Calculated properties

## orthorhombic FeCoNi (010) (Imm2), 3.5 Å thick film
PBE results
net magnetic moment: 1.8 μB per atom

## antifluorite K2Se, point defect Se_i^0, supercell of 24 atoms
LDA results
largest shift of a host atom: 0.496 Å

## CoFe, (010) film, slab thickness ca. 12 Å, Miller indices {110} in the underlying cubic lattice, W substitution at the outermost Fe positions
LDA results
net magnetic moment: 1.3 μB per atom

## tetragonal Li4NH (110) (I41/a), 8.5 Å thick film
RPBE results
electron affinity: 1.2 eV

## LiIr (P-6m2)
LDA results
formation energy: -0.2 eV per atom

## trigonal Ga4Al2As5Sb (P3m1), point defect As_Ga^0 (site 4 of 4), relative to the pure elements, supercell of 36 atoms
PBE results
formation energy: 1.8 eV

## tetragonal SnCuO2 (P4mm), sheet, layer count 4
r2SCAN+SOC results
theoretical band gap: 0.0 eV

## rhombohedral NaTiAsCl (11-20) (R3m), 5.2 Å thick film
LDA results
density of states within about 0.2 eV of the Fermi level: 0.578 states/eV per atom

## cubic Au (110) (Im-3m), 9.2 Å thick film
WC results
theoretical band gap: 0.0 eV
observed: bulk Au (phase not stated): band gap 0 eV (a metal, no gap)

## delta′-NbN (11-20) (P63/mmc), 9.0 Å thick film
PBE results
work function: 3.9 eV
observed: NbN (phase not stated): work function 3.92 eV

## Pd
PBE results
remark: doubtful
density of states within about 0.4 eV of the Fermi level: 1.676 states/eV per atom

## tetragonal AuCu2AsS4 (P-42m)
PET-OMat-S (machine-learned potential) results
elastic constant C44: 25.76 GPa

## AuCuAl4 (I422)
PET-OMAD-S (machine-learned potential) results
elastic constant C44: 24.68 GPa

## monoclinic Ca4PAsI2 (010) (C2/m), 4.4 Å thick film
LDA results
ionization potential: 3.9 eV

## Pd2As3P (P1)
LDA results
formation energy: -0.3 eV per atom

## orthorhombic ZnGeN2 (Pna21)
PBEsol results
lattice constant a: 5.459 Å
lattice constant b: 6.420 Å
lattice constant c: 5.197 Å
density: 6.054 g/cm³
mean distance to the nearest neighbour: 1.906 Å
shortest distance between two atoms: 1.867 Å
observed: a = 5.467, b = 6.446, c = 5.191 Å (powder XRD, on the paper's own axes)

## monoclinic Y2AlSnSi2 (C2/m)
PBE results
density of states within about 0.2 eV of the Fermi level: 0.381 states/eV per atom

## cubic CsK3Na4Se4 (P-43m)
PBEsol+D3 results
theoretical band gap: 1.9 eV

## hexagonal ordered Ge0.75Si0.25 (10-10) (P63mc), 7.0 Å layer with hydrogen surface passivation
PW91 results
theoretical band gap: 1.0 eV

## monoclinic Mo2SSe2Te (P21/m), point defect V_Te^0, relative to the pure elements, supercell of 24 atoms
LDA results
remark: doubtful: it includes the strain energy of another functional's geometry
formation energy: 2.5 eV

## trigonal NbSnS2Se2 (P3m1), point defect S_Sn^0, supercell of 24 atoms
PBE+D3(BJ) results
mean outward shift of the defect site's first shell of neighbours: -0.090 Å
largest shift of a host atom: 0.112 Å

## trigonal Ti3NbAl2C2 (11-20) (P3m1), 4.6 Å thick film
r2SCAN results
density of states within about 0.2 eV of the Fermi level: 0.679 states/eV per atom

## tetragonal ThGeTe (I4/mmm)
r2SCAN results
formation energy: -1.1 eV per atom

## YNi2B2C (I4/mmm), (100) surface, 5.3 Å film
LDA results
work function: 4.3 eV